Calculated properties

[DFT (PBEsol)] Y3Ge2 (P4/mbm): volume = 23.6 Å³ per atom
[HSE12s] Ag₈Sn (I4/mmm, #139): volume = 18.5 Å³ per atom
[MS2] ordered In₀.₂₅Al₀.₂₅Ga₀.₅P₀.₇₅As₀.₂₅ (Pm, #6): volume = 22.4 Å³ per atom
[DFT (r2SCAN)] RbSb (P2₁2₁2₁, #19): volume = 43.4 Å³ per atom [measured: volume = 42.17 Å³/atom (diffraction)]
[DFT (PBEsol)] ordered Ba₀.₅Sr₀.₅O (Cmmm, #65) (remark: doubtful: two programs disagree under PBEsol): volume = 24.3 Å³ per atom
[DFT (r2SCAN)] BaCaCuO₃ (C2/m, #12): volume = 14.6 Å³ per atom
[hybrid DFT (HSE06)] V₂PdNi (Cmmm, #65): volume = 12.6 Å³ per atom
[PET-OMat-S (machine-learned potential)] Pt3Al4 (C2/m) (remark: doubtful): volume = 15.7 Å³ per atom